According to DFT (r2SCAN), the magnesium oxide MgO (at 20 GPa) has an εs of 7.6. Experimentally, MgO (cubic, Fm-3m) at ambient pressure has a static permittivity of 10.
At the DFT (PBEsol) level, perovskite YGaO3 (Pnma) shows an εs of 19.9.
According to DFT (PBEsol), trigonal magnesium zinc sulfide MgZn2S3 (P3m1) has an εs of 8.3.
At the PBE+D3(BJ) level, CdI2-type HfS2 (+1.6% equibiaxial strain in (0001)) shows an εs of 30.3. Measurements on unstrained HfS2 (CdI2 type, P-3m1) find a static permittivity of 20.5 (in the basal plane, 298 K, from oscillator fit to reflectance, infrared reflectance).
At the DFT (PBEsol) level, cubic cesium lithium bismuth bromide Cs2LiBiBr6 (Fm-3m) (+1% [111] uniaxial strain, lateral dimensions fixed) shows an εs of 17.5.
According to DFT (PBEsol), cubic magnesium telluride MgTe (F-43m) has an εs of 7.9. When MgTe (β, wurtzite, P63mc) is measured, the static permittivity is 6.1.
According to DFT (PBE), LuF3 (Pm-3m) (on the lattice of ScF3) has an εs of 15.0. Experiment gives unstrained LuF3 (Pnma) a static permittivity of 9.093 (along a, 295 K, polarized infrared reflectance).
According to DFT (PBEsol), SnSi3C4 (P3m1) (-1.5% biaxial strain in the (0001) plane) has an εs of 11.3.